Simulation summary

AuBi₄ in P4/nbm by PBEsol => N(EF) 0.689 states/eV per atom
InGaAl₂Se₆ in Cm, (001)-plane biaxial strain: -1.2% by LDA (remark: doubtful) => directional harmonic mean hole mass ⟨1/mh*⟩⁻¹ 0.641 m₀
Ge₅Sn in I-4m2, ε_[001] = +1.5%, uniaxial by CHGNet 0.3.0 (machine-learned potential) (remark: doubtful: it relaxed to a cell whose proportions differ from the given one's by over 8%) => E(ε) − E(0) 0.163 meV/atom, applied uniaxial stress (σ > 0 for tension) 0.102 GPa
K2CuClBr2 in P3m1 by PET-OMat-S (machine-learned potential) => average volume per atom 28.7 Å³ per atom
CZTS (Cu₂ZnSnS₄) in I-4 by PBE => unit cell dimension a 5.470 angstrom, lattice parameter c 10.94 angstrom, volumetric mass density 4.460 g/cm³, mean nearest-neighbour distance 2.345 angstrom, d_min(Sn–first shell) 2.470 angstrom, distance from tin to the furthest atom in its first coordination sphere 2.470 angstrom [measured: a = 5.436 Å (tetragonal), density = 4.6 g/cm³ (kesterite, X-ray density from cell and atomic weights, approximate)]
β-quartz silica by SevenNet-l3i5+D3(BJ) (machine-learned potential) => average volume per atom 13.8 Å³ per atom [measured: volume = 13.23 Å³/atom (diffraction)]
Pt₃NiSi₄ in Pm by LAK => density of electronic states g(E) within roughly 0.2 eV on either side of the Fermi level 0.262 states/eV per atom
ScTaO4 in P-4m2 by LDA (VWN) => theoretical band gap 2.47 eV
rock-salt neodymium monotelluride by r2SCAN => magnetization M 1.83 μB per atom
VZr₂TaSi₄ in Pmm2 by MS2 => density of electronic states g(E) within roughly 0.2 eV on either side of the Fermi level 0.607 states/eV per atom
lead zirconate (PbZrO₃) in I4/m, in the PbTiO₃ lattice by PBE => mean nearest-neighbour distance 2.033 angstrom, avg. NN distance at the Zr site (4 neighbors) 1.993 angstrom
TaMo2 in I4/mmm by PBE => volumetric mass density 12.49 g/cm³, mean nearest-neighbour distance 2.757 angstrom, unit cell dimension a 3.201 angstrom, lattice parameter c 9.670 angstrom, avg. NN distance at the Ta site (8 neighbors) 2.801 angstrom
Ni₃Zn₃Pb₂ in Pmm2, in the Ni₃Zn₃Sn₂ lattice by vdW-DF-cx => theoretical band gap 0.00 eV
Hf3NbO8 in I-42m, -1% uniaxial strain along [001] by PBE => average strain perpendicular to the loading direction 0.108 %
rock-salt hafnium nitride by RPBE (remark: without LO-TO splitting) => ω_max(Γ) 472 cm-1
W3MoS8 in Imm2 by PBE+D3(BJ) => unit cell dimension a 3.153 angstrom, unit-cell parameter b 24.23 angstrom, lattice parameter c 5.461 angstrom, volumetric mass density 7.198 g/cm³, mean nearest-neighbour distance 2.404 angstrom, d_min(S–first shell) 2.399 angstrom
trigonal antimony triiodide by rev-vdW-DF2 (remark: doubtful) => average electron effective mass 0.48 m₀
ZnMnTe₂ in Pmmm by LDA => theoretical band gap 0.00 eV [measured: ZnMnTe2 (alloy, F-43m): optical gap = 2.0 eV (UV-vis-NIR absorption edge)]
Sn3S4Se2 in P3m1, +3.6% biaxial strain in the (0001) plane by MACE-MPA-0+D3(BJ) (machine-learned potential) => E(ε) − E(0) 25.46 meV/atom, average in-plane stress (σxx + σyy)/2 (tensile > 0) 4.431 GPa
Ge₃CO₈ in C2 by PBE (remark: doubtful: it includes the strain energy of another functional's geometry) => heat of formation -1.35 eV/atom
VGe₂As, two-dimensional crystal, biaxial strain ε∥ = +0.5% by PBEsol (remark: doubtful) => E_vac − EF 4.44 eV
Nb₂O₃Se in P3m1, (0001) biaxial strain, ε∥ = +3%, ε⊥ = 0 by PBE+D2 => theoretical band gap 0.00 eV
Ca₂Pb₃Si₃ in P-4m2 by PBEsol => density of electronic states g(E) within roughly 0.2 eV on either side of the Fermi level 0.370 states/eV per atom
CsRbTeI₆ in F-43m, +4.5% strain along [001], no Poisson relaxation by HSE06 => theoretical minimum direct band gap 2.249 eV
KLiNb2O6 in R3 by LDA => average volume per atom 12.2 Å³ per atom
Hg₆Si₂O₇, two-dimensional crystal, +2.4% uniaxial strain along the shortest lattice vector, other dimensions fixed by PBE => ionization potential (IP) 5.62 eV
AgInSn in Cm by PBE => d_min(Ag–first shell) 3.087 angstrom, distance from silver to the furthest atom in its first coordination sphere 3.128 angstrom
lanthanum disulfide (LaS₂) in P4/nmm, in the ErS₂ lattice by PBEsol => mean nearest-neighbour distance 2.715 angstrom, avg. NN distance at the La site (9 neighbors) 2.816 angstrom
Mg₄SSeTe₂ in Cm by PET-MAD-S 1.6 (machine-learned potential) => lowest zone-centre optic mode frequency (negative when imaginary) 53.38 cm-1
L12 MgAg3 in Pm-3m by EAM (force field) => polycrystalline shear modulus in the Voigt-Reuss-Hill approximation 21.10 GPa, VRH Young's modulus 58.42 GPa, C11 96.67 GPa, C12 78.31 GPa, C44 36.44 GPa, Voigt-Reuss-Hill Poisson ratio ν_VRH 0.385
magnesium thioaluminate (MgAl₂S₄) in Pnma, (010) biaxial strain, ε∥ = +2.25%, ε⊥ = 0 by PBEsol => E(ε) − E(0) 9.703 meV/atom, average in-plane stress (σxx + σyy)/2 (tensile > 0) 3.526 GPa
magnesium titanate (MgTiO₃) in I4/mcm by PBEsol => theoretical minimum direct band gap 2.261 eV [measured: MgTiO3 (geikielite, R-3): band gap = 3.7 eV]